First-principles data

Sc4Pd3PtBi4 in P-43m, No. 215, on the lattice of Gd4Pd3PtBi4 by HSE06 -> computed band gap 0.00 eV
Si2SSe3 in C2, on the lattice of Ge2SSe3 by r2SCAN -> computed band gap 2.88 eV
Na2SnAs2 in P-3m1, No. 164 by M06-SX -> computed band gap 0.00 eV
zinc-blende CdSe in F-43m, -1% biaxial strain in the (110) plane by HSE06 -> computed band gap 1.49 eV; vs experiment: unstrained CdSe (zincblende, F-43m): band gap = 1.7 eV (300 K)
SrAu2MgSn in I-4m2, No. 119, on the lattice of SrAu2ZnSn by LDA -> computed band gap 0.00 eV
CsSbSe2 in R3m, No. 160 by PBEsol -> computed band gap 0.53 eV
Ti2N2S in I4/mmm, No. 139 by LC-ωPBE -> computed band gap 6.04 eV
Rb2AsPSe6 in Imm2, No. 44 by HLE16 -> computed band gap 0.82 eV
ordered TaW0.5Mo0.5N2 in Amm2, No. 38 by HSE06 -> computed band gap 0.00 eV
In2SbAsS6 in Pmn21, No. 31 by PBEsol -> computed band gap 1.25 eV
GeH3Cl in Cmc21, No. 36, at 3 GPa by GW (G₀W₀@HSE06) -> computed band gap 7.57 eV
RhPt5 in Cmmm, +1.5% biaxial strain in the (010) plane by PBEsol -> computed band gap 0.00 eV
BeZnS2 in R3m, No. 160, +0.8% biaxial strain in the (0001) plane by HSE06 -> computed band gap 3.98 eV
Mo2TiTe6 in C2/m, No. 12 by revTPSS -> computed band gap 0.00 eV
CsTlSiCl5Br in Imm2, No. 44 by LDA -> computed band gap 2.33 eV
Zn4Si3GeN8 in P1 by r2SCAN -> computed band gap 3.57 eV
Mg2CaBN3 in P63/mmc, -1.5% biaxial strain in the (0001) plane by HSE12 -> computed band gap 1.21 eV
Pb4HgSTe4 in R3m, No. 160 by HSE06 -> computed band gap 1.05 eV
Sc4ZrO4 in I4/m, No. 87 by HSE06 -> computed band gap 0.00 eV
NiAs-type PtSn by mBEEF -> computed band gap 0.00 eV; vs experiment: band gap = 0 eV (B8_1, a metal, no gap)
InGa3As2Bi2 in Amm2, on the lattice of InGa3As2Sb2 by HLE17 -> computed band gap 0.00 eV
ordered Cd0.2Zn0.8S0.2Se0.8 in I-4m2, No. 119 by HSE06 -> computed band gap 2.16 eV
Cu2SiS3 in Cmc21, No. 36, +1.5% biaxial strain in the (010) plane by HISS -> computed band gap 2.80 eV; vs experiment: unstrained Cu2SiS3 (Cc): band gap = 2.56 eV (powder)
AgAuS in P21/m, No. 11, -1% biaxial strain in the (100) plane by HSE06+D3(BJ) -> computed band gap 0.65 eV